First-principles data

crystal	space group	system	functional	remark	calculated lowest direct bandgap [eV]	measured
BN	#187	pressure: 3 GPa	rev-vdW-DF2	-	4.300	BN (hexagonal (layered), P63/mmc): smallest direct gap = 6.42 eV (film, 300 K, photocurrent excitation spectroscopy)
ZrSiC<sub>2</sub>	#156	-	HSE	-	1.514	-
RbH	#225	with the lattice vectors of CsH	GGA-PBE	-	2.924	unstrained RbH (Fm-3m): optical gap = 4.91 eV (at an unstated temperature, by optical transmission)
TiSiC<sub>2</sub>	#115	(110) biaxial strain, ε = -0.8%	HSEsol	doubtful: the step to a band edge, which was taken from another method's bands, may not hold here	1.529	-
zinc-blende GaAs	-	-	DFT-LDA	-	0.452	band gap = 1.42 eV (sphalerite, 298 K)
InAl2N3	I-4m2	-	GGA-PBEsol	-	1.704	-
ScAlNAs	#156	with the lattice vectors of GaAlNAs	HSE	-	1.409	-
CaCN<sub>2</sub>	#166	(0001) plane strained biaxially by +1.6%, remaining dimensions unchanged	GGA-PBEsol	-	4.292	-
zinc-blende ZnS	F-43m	at 1.5 GPa	PBE0@PBE	-	4.244	ZnS (β, zincblende, F-43m) at ambient pressure: band gap = 3.84 eV
Al3NAs2	I-4m2	on the lattice of Ga3NAs2	r²SCAN	-	0.438	-
PbFCl-type CaFCl	-	(001) biaxial strain, ε = +1.5%	HSE06@PBE	-	7.341	-
CsAu	#221	pressure: 1.5 GPa	GGA-PBE	-	1.111	-
In<sub>2</sub>AlN<sub>3</sub>	#164	-	GLLB-SC	-	2.131	-
2H-SiC	P63mc	at 6 GPa	HSE03	-	4.886	SiC (cubic, F-43m) at ambient pressure: smallest direct gap = 6.0 eV (300 K)
α-quartz SiO<sub>2</sub>	#152	(0001) plane strained biaxially by +2.4%, remaining dimensions unchanged	GGA-PBEsol	-	5.900	unstrained SiO2 (P42/mnm): optical gap = 8.75 eV (single crystal, 290 K, optical absorption threshold)
LiPbF<sub>3</sub>	#221	-	HSE	-	5.187	-